Computed values

Calculations on Si2GeSn (P3m1) (P = 0.5 GPa) with OFR2 yield a DOS within ~0.2 eV of E_F of 0.098 states/eV per atom. With optB86b-vdW, we obtain for Cd2SSe (R3m) a calculated band-gap energy of 0.57 eV. Calculations on InSn (P4/mmm) (-1% [100] uniaxial strain) with DFT-PBEsol (remark: doubtful: the k-mesh, or the interpolation on it, may be too coarse) yield a frequency of the lowest Γ-point optical mode (negative values denote imaginary frequencies) of 22.94 cm⁻¹. Calculations on L12 Ni3Fe (Pm-3m) ((001) in-plane biaxial strain of -1.2%) with MACE-MPA-0 (machine-learned potential) (remark: without LO-TO splitting) yield an ω_max(Γ) of 280 cm⁻¹. With DFT (r2SCAN), we obtain for Ba2MgH6 (P-3m1) a calculated band-gap energy of 3.42 eV. Calculations on antiperovskite La3AlN (Pm-3m) with PET-OMAD-S (machine-learned potential) yield a cell volume per atom of 26.0 Å3/atom. Calculations on Zr3RhCu2Al3 (P-62m) with HSE12s+SOC yield a DOS within ~0.2 eV of E_F of 0.531 states/eV per atom. Calculations on La2YO3 (C2/m) with hybrid DFT (HSE06) yield a cell volume per atom of 15.8 Å3/atom. With TASK, we obtain for CaBePH (P3m1) a directionally averaged hole effective mass (harmonic mean) of 0.495 mₑ. Calculations on K2CO3 (P6_3/mcm) with hybrid DFT (HSE06) yield a ρ_calc of 2.503 g/cm³, an average nearest-neighbor distance of 1.788 Å, a lattice parameter along the a axis of 5.529 Å, a lattice parameter c of 6.925 Å and a ⟨d_NN⟩ (K site, 6-fold coordination) of 2.777 Å. In the lab, K2CO3 (P21/c) shows a density of 2.43 g/cm³ (298 K). With rigid-ion Morse (force field), we obtain for rock-salt ZnO (-1.5% [111] uniaxial strain) a cell volume per atom of 9.0 Å3/atom. Experimentally, unstrained ZnO (P63mc) has a volume of 11.90 Å³/atom (298 K, diffraction). With hybrid DFT (HSE06), we obtain for NaPbSb (P6_3mc) (remark: doubtful: the gap is so narrow that the bands may be crossed or inverted) a calculated lowest direct bandgap of 1.022 eV. With DFT (r2SCAN), we obtain for BaMgGa2Al (I-4m2) a frequency of the lowest Γ-point optical mode (negative values denote imaginary frequencies) of 98.34 cm⁻¹. With DFT (r2SCAN), we obtain for Ru2CuAl (Fm-3m) a ρ_calc of 9.367 g/cm³, an average nearest-neighbor distance of 2.564 Å, a lattice parameter along the a axis of 5.920 Å and a ⟨d_NN⟩ (Ru site, 12-fold coordination) of 2.696 Å. With r2SCAN+D3(BJ)+SOC, we obtain for Cd2HgMgSe4 (Pmm2) a ΔE_f of -0.79 eV per atom. Calculations on TlInSeBr6 (I-4) with DFT-PBEsol yield a cell volume per atom of 29.6 Å3/atom. With DFT (r2SCAN), we obtain for TaNbBi2 (Pmm2) ((010) in-plane biaxial strain of -2%) a frequency of the lowest Γ-point optical mode (negative values denote imaginary frequencies) of 39.51 cm⁻¹. With MS0, we obtain for LiCuAl2Te4 (I-4) a directionally averaged hole effective mass (harmonic mean) of 0.453 mₑ. With mBEEF, we obtain for LiMoOsAl (F-43m) a ΔE_f of -0.37 eV per atom. Calculations on Cd4ZnO5 (I4) with DFT-PBEsol yield a frequency of the lowest Γ-point optical mode (negative values denote imaginary frequencies) of 110.6 cm⁻¹. With hybrid DFT (HSE06), we obtain for ZnHgSSe (Cc) a cell volume per atom of 24.3 Å3/atom. With LMBJ, we obtain for tetragonal BaO2 (+1.5% [001] uniaxial strain) a calculated lowest direct bandgap of 4.252 eV. With N12, we obtain for SrCa3Ag6Ge2 (R3m) (remark: doubtful: it relaxed to a cell whose proportions differ from the given one's by over 8%) a cell volume per atom of 21.7 Å3/atom. With DFT (r2SCAN), we obtain for NiRh2Ga3 (P4/mmm) a phonon-limited basal-plane resistivity at room temperature of 22.36 μΩ·cm, a ρ_c (phonon-limited, 300 K) of 29.64 μΩ·cm, an EPC constant λ of 0.529 and an electronic mean free path at room temperature of 8.529 nm.